{"compound": "C6H6O7", "space_group": "No. 19", "system": "at 0.5 GPa", "method": "r2SCAN+D3(BJ)", "volume [Å³ per atom]": 9.0, "experimental value": "C6H6O7 (P212121) at ambient pressure: volume 9.64 Å³/atom (292 K, diffraction)"}
{"compound": "Pd2CuSn", "space_group": "No. 51", "method": "PET-MAD-S 1.6 (machine-learned potential)", "shear modulus (Hill average) [GPa]": 36.83, "Young's modulus (Hill average) [GPa]": 100.7, "Poisson's ratio (Hill average)": 0.367, "longitudinal speed of sound in a polycrystal [km/s]": 4.070, "transverse speed of sound in a polycrystal [km/s]": 1.865, "elastic Debye temperature [K]": 251.0}
{"compound": "Sr3MgO", "space_group": "Pm-3m", "method": "LDA+U", "bulk modulus [GPa]": 38}
{"compound": "Sc2Si4O11", "space_group": "No. 2", "system": "at 6 GPa", "method": "LDA", "theoretical smallest direct gap [eV]": 4.005}